Computed values

Task: estimate the r2SCAN result for YTaO4 (P-4m2).
Answer: E_f -3.33 eV/atom
In the lab, YTaO4 (M' monoclinic, P2/c) shows a formation enthalpy of -2067 kJ/mol (powder, 298 K, oxide melt solution calorimetry with literature oxide enthalpies).

Task: estimate the PBE result for BiTaSe4 (I41/a, no. 88).
Answer: E_f -0.34 eV/atom

Task: estimate the PBEsol result for Y2NAs (P3m1).
Answer: E_f -1.12 eV/atom

Task: estimate the PBEsol result for a sheet of NbWS2Se2.
Answer: E_f -0.85 eV/atom

Q: What does PBEsol give for Au2BiS3 (P21/c, no. 14)?
A: The E_f is -0.16 eV/atom.

Task: estimate the PET-OMat-S (machine-learned potential) result for W2Se3Te (Pmn21, no. 31) (remark: doubtful: it includes the strain energy of another functional's geometry).
Answer: E_f -0.39 eV/atom

Task: estimate the r2SCAN+rVV10 result for Ag2In2SeTe3 (Pm, no. 6) (ordering with Pm symmetry, 50% of pairs unlike) (remark: doubtful: it includes the strain energy of another functional's geometry).
Answer: E_f -0.30 eV/atom

Task: estimate the rSCAN result for MoGeSi (Fdd2, no. 43) (remark: doubtful: it includes the strain energy of another functional's geometry).
Answer: E_f -0.17 eV/atom

Q: What does r2SCAN give for ScVSe2Te2 (P-6m2) (remark: doubtful: it includes the strain energy of another functional's geometry)?
A: The E_f is -0.82 eV/atom.

Q: What does PET-MAD-S 1.6 (machine-learned potential) give for HfZrNbN3 (I4mm, no. 107)?
A: The E_f is -1.70 eV/atom.

Q: What does PBEsol give for Cd2Mn2PAs (P4mm, no. 99)?
A: The E_f is -0.10 eV/atom.

Task: estimate the PBEsol result for NbGe2 (niobium digermanide) (Fddd, no. 70) (remark: doubtful: it includes the strain energy of another functional's geometry).
Answer: E_f -0.39 eV/atom
Experimentally, NbGe2 (P6222) has a formation enthalpy of -20.8 kcal/mol (298 K).

Task: estimate the PBE result for Li2AuPtCd4 (R3m, no. 160).
Answer: E_f -0.32 eV/atom

Q: What does LDA give for Mg2HgS2Se (P3m1)?
A: The E_f is -1.04 eV/atom.

Task: estimate the r2SCAN result for CoNi3Si8 (Cmmm) (remark: doubtful: it includes the strain energy of another functional's geometry).
Answer: E_f -0.39 eV/atom

Q: What does r2SCAN give for PbHfSi2O8 (Imm2, no. 44)?
A: The E_f is -2.48 eV/atom.